Computed values

## In$_{3}$RhLa$_{3}$Si$_{2}$ [P31m, no. 157]
r²SCAN results
cell parameter a: 7.470 Å
cell parameter along the c axis: 4.504 Å

## NaK$_{3}$P$_{2}$O$_{6}$F$_{2}$ [P-3m1, no. 164]
r²SCAN results
cell parameter a: 5.731 Å
cell parameter along the c axis: 7.352 Å
experiment: a = 5.761, c = 7.374 Å (diffraction)

## Ge$_{3}$C$_{2}$ [I-4m2, no. 119]
r²SCAN results
cell parameter a: 3.371 Å
cell parameter along the c axis: 24.12 Å

## PtCaGe [P2$_{1}$3, no. 198]
r²SCAN results
cell parameter a: 6.461 Å
theoretical density: 7.580 g/cm3
⟨d$_{NN}$⟩: 2.645 Å
minimum atomic pair distance r$_{min}$: 2.380 Å

## BaIr2BP [I4mm], Al substituting for B, 1 in 5
r²SCAN results
cell parameter a: 3.982 Å
cell parameter along the c axis: 12.07 Å
doped-site bond distance d$_{avg}$, averaged over the 4 nearest neighbours: 2.448 Å
relative change in volume per atom: 2.207 %

## AlZn$_{3}$Pt$_{4}$La$_{2}$ [P-4m2, no. 115]
r²SCAN results
cell parameter a: 4.259 Å
cell parameter along the c axis: 10.61 Å

## Sn$_{2}$Zn$_{2}$NaK$_{3}$ [Pm, no. 6], $\mathrm{Cs_{K}}$ center (site 3 of 3), 1 out of 12
r²SCAN results
cell parameter a: 6.470 Å
b-axis lattice constant: 6.094 Å
cell parameter along the c axis: 7.105 Å
doped-site bond distance d$_{avg}$, averaged over the 14 nearest neighbours: 3.899 Å
relative change in volume per atom: 1.472 %

## Cu$_{6}$Pd$_{6}$Ca [C2/m, no. 12]
r²SCAN results
cell parameter a: 9.889 Å
b-axis lattice constant: 8.776 Å
cell parameter along the c axis: 4.919 Å

## Pb4S3Te [Cmmm], Br substituting for S (site 2 of 2), 1 in 12
r²SCAN results
cell parameter a: 8.729 Å
b-axis lattice constant: 12.31 Å
cell parameter along the c axis: 4.338 Å
doped-site bond distance d$_{avg}$, averaged over the 6 nearest neighbours: 3.142 Å
relative change in volume per atom: 1.591 %

## Al$_{3}$Pt$_{12}$Nb [P4/mmm, no. 123]
r²SCAN results
cell parameter a: 3.917 Å
cell parameter along the c axis: 15.62 Å

## Ca$_{3}$SbBr$_{3}$ [Pm-3m, no. 221]
r²SCAN results
cell parameter a: 6.110 Å
theoretical density: 3.507 g/cm3
⟨d$_{NN}$⟩: 3.055 Å
mean Ca–neighbor distance (6 nearest neighbors): 3.055 Å

## CsB$_{2}$TaO$_{6}$ [Pmn2$_{1}$, no. 31], $\mathrm{P_{O}}$ center (site 1 of 4), 1 out of 24
HSE06 results
cell parameter a: 7.447 Å
b-axis lattice constant: 4.385 Å
cell parameter along the c axis: 9.778 Å
doped-site bond distance d$_{avg}$, averaged over the 2 nearest neighbours: 2.530 Å
relative change in volume per atom: 8.958 %

## Sn$_{2}$GeSi$_{3}$N$_{8}$ [R3m, no. 160]
r²SCAN results
cell parameter a: 5.802 Å
cell parameter along the c axis: 14.59 Å

## Sn$_{4}$Cu$_{3}$AgNi$_{8}$ [P4/mmm, no. 123], $\mathrm{As_{Sn}}$ center (next to 4 Ag, 2 Cu and 8 Ni), 1 out of 8
r²SCAN results
cell parameter a: 4.230 Å
cell parameter along the c axis: 11.76 Å
doped-site bond distance d$_{avg}$, averaged over the 14 nearest neighbours: 2.703 Å
relative change in volume per atom: -1.086 %

## ordered Mg$_{0.5}$Hg$_{0.5}$O [R-3m, no. 166], $\mathrm{In_{Mg}}$ center, 1 out of 13
r²SCAN results
cell parameter a: 3.204 Å
cell parameter along the c axis: 18.14 Å
doped-site bond distance d$_{avg}$, averaged over the 6 nearest neighbours: 2.172 Å
relative change in volume per atom: 0.808 %

## FeRb$_{2}$I$_{4}$ [P2$_{1}$, no. 4], $\mathrm{Te_{I}}$ center (site 1 of 4), 1 out of 16
r²SCAN results
cell parameter a: 7.792 Å
b-axis lattice constant: 8.269 Å
cell parameter along the c axis: 10.34 Å
avg. dopant–NN distance: 2.449 Å
relative change in volume per atom: -0.299 %

## PtU$_{2}$C$_{2}$ [I4/mmm, no. 139]
PBEsol results
cell parameter a: 3.481 Å
cell parameter along the c axis: 12.38 Å
theoretical density: 15.39 g/cm3
⟨d$_{NN}$⟩: 2.160 Å
minimum atomic pair distance r$_{min}$: 2.087 Å

## calcium hexafluorosilicate [Fm-3m]
r²SCAN results
cell parameter a: 7.867 Å

## Cu$_{3}$Pt$_{3}$Ti$_{2}$ [R32, no. 155], $\mathrm{Pd_{Pt}}$ center, 1 out of 12
r²SCAN results
cell parameter a: 7.021 Å
cell parameter along the c axis: 8.017 Å
doped-site bond distance d$_{avg}$, averaged over the 12 nearest neighbours: 2.728 Å
relative change in volume per atom: -0.275 %

## GaCr$_{4}$W [F-43m, no. 216], $\mathrm{Pb_{Ga}}$ center, 1 out of 4
r²SCAN results
cell parameter a: 6.766 Å
doped-site bond distance d$_{avg}$, averaged over the 16 nearest neighbours: 2.874 Å
relative change in volume per atom: 2.294 %

## In$_{3}$AuSr$_{2}$ [Cm, no. 8], $\mathrm{Cd_{In}}$ center (site 3 of 3), 1 out of 12
r²SCAN results
cell parameter a: 11.61 Å
b-axis lattice constant: 4.890 Å
cell parameter along the c axis: 7.980 Å
doped-site bond distance d$_{avg}$, averaged over the 4 nearest neighbours: 2.969 Å
relative change in volume per atom: -0.062 %

## PbSnSSe [Pm]
r2SCAN+rVV10 results
cell parameter a: 4.425 Å
b-axis lattice constant: 4.139 Å
cell parameter along the c axis: 11.63 Å
theoretical density: 6.811 g/cm3
⟨d$_{NN}$⟩: 2.700 Å
angle between the a and c axes of the conventional cell: 90.34 °

## Y3Ag2Al [P4/mmm], Pb substituting for Ag, 1 in 8
r²SCAN results
cell parameter a: 3.626 Å
cell parameter along the c axis: 11.01 Å
doped-site bond distance d$_{avg}$, averaged over the 8 nearest neighbours: 3.220 Å
relative change in volume per atom: 1.625 %

## AlSc$_{2}$Y [P4/mmm, no. 123]
r²SCAN results
cell parameter a: 4.542 Å
cell parameter along the c axis: 4.574 Å